Computed values

CdHg5S5Se (space group P3m1) | PBEsol | bulk modulus B0 58 GPa
Bi2SiN2O2 (space group P-3m1) | PBEsol | second-order elastic constant C44 -3.96 GPa | 50th-percentile optical transition energy 4.174 eV
Y2H2BrI3 (space group P-6m2), P3m1 order with 15% unlike pairs | r2SCAN+D3(BJ) | directionally averaged hole effective mass (harmonic mean) 1.762 mₑ | total energy with respect to the P3m1 configuration with 20% unlike-atom pairs 0.643 meV atom⁻¹
TaSiSe2 (space group P63/mmc) | r2SCAN+SOC | volume 21.3 A^3/atom
GaZnCu₂Y₄ (space group R3̄m) | PET-OMat-S (machine-learned potential) | softest optical mode frequency at q = 0 (negative if unstable) 66.77 cm^-1
Pt₂IrGe₄ (space group C2/m) | PET-OMAD-S (machine-learned potential) | Voigt–Reuss–Hill shear modulus 66.46 GPa | E_Hill 172.6 GPa | Poisson's ratio (Voigt–Reuss–Hill average) 0.299 | longitudinal wave velocity of the polycrystalline aggregate 4.315 km/s | vt (polycrystal) 2.311 km/s | Debye temperature ΘD from the average sound velocity 301.0 K
Pt₂VS₆ (space group R3̄), ↑↓↑↓ spin stacking of (101̄1) planes | r²SCAN | magnetization M 0.00 μB per atom
Mo₂V (space group P2₁/m) | PBEsol | electronic density of states near the Fermi level (within about 0.2 eV) 0.609 states/eV per atom
alpha-WCl₆, at 3 GPa | PET-OMat-S+D3(BJ) (machine-learned potential) | volume 22.1 A^3/atom; vs lab value: WCl6 (R-3) at ambient pressure: volume = 25.50 Å³/atom (diffraction)
CrCu₂Na₂Te₄ (space group C2/m) | LDA | magnetization M 0.31 μB per atom
TaHfYO₆ (space group P3̄1c) | HSE06 | calculated band gap 5.77 eV
AuLaCaSSe₂ (space group Cmcm) | r²SCAN | bulk modulus B0 53 GPa
Si3Ge7 (space group I-4m2), +2.4% uniaxial strain along [100], other dimensions held | HSE06 | calculated minimum direct band gap 0.787 eV | strain energy 5.786 meV atom⁻¹ | uniaxial stress (tension positive) 3.651 GPa
C₂₀H₁₆ (space group P1̄), at 1.5 GPa | rVV10 (remark: doubtful: the cell isn't fully relaxed) | calculated band gap 2.66 eV
N (space group P-1), -1.5% uniaxial strain along [010] | GAM | electron effective mass 1.36 mₑ
Cd₂Zn₄NiRe (space group P4/mmm) | MACE-MPA-0 (machine-learned potential) | softest optical mode frequency at q = 0 (negative if unstable) 71.15 cm^-1